Computed values

We ran PET-OMat-S+D3(BJ) (machine-learned potential) on Ga2MoWO8F2 in P-4m2, No. 115 (+0.8% uniaxial strain along [100]) (remark: without LO-TO splitting) and found that its top optical phonon is 959 cm-1.
When V2Pb in I4/mmm, No. 139 is calculated with PET-OMat-S (machine-learned potential) (remark: without LO-TO splitting), the top optical phonon is 263 cm-1.
We ran rVV10 on Zr2Se3Te in P3m1, No. 156 (on the lattice of Pt2Se3Te) (remark: without LO-TO splitting) and found that its top optical phonon is 238 cm-1.
We ran PET-OMat-S (machine-learned potential) on YTiPt in P4/nmm, No. 129 (remark: without LO-TO splitting) and found that its top optical phonon is 273 cm-1.
We ran r2SCAN meta-GGA on Zr4AgGa in I422 (-0.8% uniaxial strain along [100]) (remark: without LO-TO splitting) and found that its top optical phonon is 254 cm-1.
When Ba4SrTe5 in R-3m, No. 166 (+2.4% uniaxial strain along [0001]) is calculated with r2SCAN meta-GGA (remark: without LO-TO splitting), the top optical phonon is 145 cm-1.
Experimentally, BaMoO4 (I41/a) has a highest zone-centre phonon of 892 cm⁻¹ (spontaneous Raman). When scheelite-type barium molybdate is calculated with DFT (PBEsol) (remark: without LO-TO splitting), the top optical phonon is 892 cm-1.
When RbScO2 in P6_3/mmc, No. 194 (-2% uniaxial strain along [1-100]) is calculated with DFT (PBEsol) (remark: without LO-TO splitting), the top optical phonon is 593 cm-1.
We ran PET-OMat-S (machine-learned potential) on MoPt2 in Immm, No. 71 (-1.5% uniaxial strain along [100]) (remark: without LO-TO splitting) and found that its top optical phonon is 180 cm-1.
We ran r2SCAN meta-GGA on PtGeSe in Pca2_1, No. 29 (remark: without LO-TO splitting) and found that its top optical phonon is 260 cm-1.
We ran r2SCAN meta-GGA on La2Ru3Pt in R-3m, No. 166 (remark: without LO-TO splitting) and found that its top optical phonon is 223 cm-1.
We ran PET-OMat-S (machine-learned potential) on CsKHgTe in F-43m, No. 216 (remark: without LO-TO splitting) and found that its top optical phonon is 81 cm-1.
When Ga5AlPAs5 in P3m1 is calculated with PET-OMat-S (machine-learned potential) (remark: without LO-TO splitting), the top optical phonon is 360 cm-1.
When PbBi2HfO6 in R3 is calculated with DFT (PBEsol) (remark: without LO-TO splitting), the top optical phonon is 599 cm-1.
We ran DFT (PBEsol) on PbSnS2 in R3m, No. 160 (remark: without LO-TO splitting) and found that its top optical phonon is 233 cm-1.
When ScHfRh2 in Fm-3m, No. 225 is calculated with rev-vdW-DF2 (remark: without LO-TO splitting), the top optical phonon is 239 cm-1.
We ran DFT-LDA on Al3As2Sb in P3m1 (remark: without LO-TO splitting) and found that its top optical phonon is 373 cm-1.
We ran DFT (PBEsol) on NaKBr2 in Fm-3m, No. 225 (remark: without LO-TO splitting) and found that its top optical phonon is 125 cm-1.
When Mo3W5 in C2, No. 5 is calculated with SevenNet-l3i5 (machine-learned potential) (remark: without LO-TO splitting), the top optical phonon is 225 cm-1.
When RuRh3Pt4 in P4/mmm, No. 123 is calculated with PET-OMAD-S (machine-learned potential) (remark: without LO-TO splitting), the top optical phonon is 202 cm-1.
We ran DFT (PBEsol) on Sr2AgCd in Amm2 (on the lattice of Sr2AgZn) (remark: without LO-TO splitting) and found that its top optical phonon is 140 cm-1.
We ran HISS on Ba2OsBiO6 in R-3, No. 148 (remark: not the ground state; without LO-TO splitting) and found that its top optical phonon is 793 cm-1.
When CdHg5S2Se4 in P1, No. 1 is calculated with Stillinger-Weber (force field) (remark: without LO-TO splitting), the top optical phonon is 344 cm-1.
When Fe2Pt in Cmmm, No. 65 (on the lattice of Fe2Co) is calculated with DFT (PBEsol) (remark: without LO-TO splitting), the top optical phonon is 361 cm-1.
When LaPt4Ag in P-6m2, No. 187 is calculated with PET-MAD-S 1.6 (machine-learned potential) (remark: without LO-TO splitting), the top optical phonon is 223 cm-1.
We ran PET-OMat-S+D3(BJ) (machine-learned potential) on SeO2 (selenium dioxide) in C2/c, No. 15 (remark: without LO-TO splitting) and found that its top optical phonon is 707 cm-1.
When InGa5Se5S in Cm, No. 8 (at 4 GPa) is calculated with r2SCAN+D3(BJ) (remark: without LO-TO splitting), the top optical phonon is 350 cm-1.
We ran HSE06 hybrid DFT on AgZnScSe3 in Cm, No. 8 (on the lattice of AgZnGaSe3) (remark: without LO-TO splitting) and found that its top optical phonon is 322 cm-1.
When In5Ga2P5As2 in R3m, No. 160 (at 1 GPa) is calculated with PET-OMat-S (machine-learned potential) (remark: without LO-TO splitting), the top optical phonon is 349 cm-1.
We ran PET-OMat-S (machine-learned potential) on vacancy-ordered double perovskite cesium hafnium iodide (remark: without LO-TO splitting) and found that its top optical phonon is 143 cm-1.
When Ba3Sc2Cu2O5S2 in I4/mmm is calculated with r2SCAN meta-GGA (remark: without LO-TO splitting), the top optical phonon is 716 cm-1.
When SrMg2Sn2 in I4/mmm, No. 139 is calculated with PET-OMAD-S (machine-learned potential) (remark: without LO-TO splitting), the top optical phonon is 242 cm-1.